DFT results

| Formula | Space group | Case | expt. | Functional | Remark | V/N [A^3/atom] |
|---|---|---|---|---|---|---|
| orthorhombic PbZrO3 (lead zirconium oxide) | #46 | - | PbZrO3 (Pbam): volume = 14.27 Å³/atom (100 K, diffraction) | r²SCAN | - | 15 |
| SrCd2TeO6 | R-3 | - | - | MACE-MPA-0+D3(BJ) (machine-learned potential) | - | 14 |
| rhombohedral Al2AsSb | #160 | +1% [11-20] uniaxial strain | - | PBEsol | - | 26 |
| tetragonal ZnAs2 (zinc diarsenide) | #98 | - | ZnAs2 (P21/c): volume = 23.29 Å³/atom (diffraction) | PBEsol | - | 21 |
| tetragonal AlGaSe5 | #82 | - | - | rSCAN | - | 25 |
| tetragonal SnSi7 | #121 | - | - | MS2 | - | 22 |
| YPd2Al3 | P6/mmm | - | - | MACE-MPA-0 (machine-learned potential) | - | 18 |
| monoclinic TaTiGe2Si2 | #12 | - | - | HSE06 | - | 15 |
| trigonal MgCuInSn | #156 | - | - | optB86b-vdW | - | 22 |
| tetragonal Zr3HfCu2 | #123 | - | - | HSE06 | - | 19 |
| epsilon-Fe2N-type tungsten semicarbide | - | - | - | rSCAN | - | 12 |
| orthorhombic Sr2Zn3 | #71 | - | - | PBEsol | - | 25 |
| orthorhombic Rb2AgSb | #63 | - | - | r²SCAN | - | 38 |
| tetragonal FePdNi | #107 | - | - | HSE06 | - | 13 |
| tetragonal Sc3ZnAl2 | #123 | +3% equibiaxial strain in (110) | - | r²SCAN | - | 20 |
| Pt8NiAg | P2/m | - | - | HSE06 | doubtful | 15 |